AgH3C5O3S (P-1): theory against experiment

Volume: calculated: r²SCAN 11.06 Å³/atom | experiment: 10.92 Å³/atom (293 K, diffraction)